Crystal; Space group; Case; Theory; V/N [Å3/atom]; lab value
In1 N6 Sc5; C2/m, No. 12; -; MACE-MPA-0+D3(BJ) (machine-learned potential); 11; -
Au1 Cd1 Ce4 Cu2; Pmmm, No. 47; -; PET-OMat-S (machine-learned potential); 22; -
Bi2 Ge1 Sb2 Te7; P3m1, No. 156; -; rVV10; 34; -
Mo; Im-3m; -; AM05; 15; volume = 15.58 Å³/atom (diffraction)
MoWS4; P-6m2; -0.8% biaxial strain in the (0001) plane; rev-vdW-DF2; 18; -
O6 Pt1 Se1 Sr2; C2/m, No. 12; -; GGA-PBE; 16; -
ideal β-cristobalite germanium oxide; -; -; PET-OMat-S (machine-learned potential); 21; GeO2 (P42/mnm): volume = 9.26 Å³/atom (diffraction)
zinc-blende indium(III) antimonide; F-43m, No. 216; -; LDA; 34; volume = 33.98 Å³/atom (diffraction)
beta-LaSc3B4O12; R32; -2% uniaxial strain along [1-100]; PET-OMat-S (machine-learned potential); 11; unstrained LaSc3B4O12 (Cc): volume = 11.10 Å³/atom (diffraction)
As5 P1 V6; P-62m, No. 189; at 3 GPa; SevenNet-0 (machine-learned potential); 15; -
MoIr; R-3m; +3% biaxial strain in the (0001) plane; GGA-PBEsol; 15; unstrained MoIr (Pmma): volume = 14.64 Å³/atom (diffraction)
O8 Si1 Zr3; R-3m, No. 166; -; GGA-PBEsol; 10; -
zinc-blende aluminium phosphide; F-43m, No. 216; -; GGA-PBEsol; 21; -
Hf1 S4 Sn1; Cmmm, No. 65; -1.5% strain applied along the [100] axis; PET-OMAD-S (machine-learned potential); 22; -
Cd1 Cs2 O6 S2; R-3m, No. 166; at 6 GPa; MACE-MPA-0+D3(BJ) (machine-learned potential); 16; -
Co3 Ge2 Pt2 Si3; P3m1, No. 156; -; GGA-PBEsol; 15; -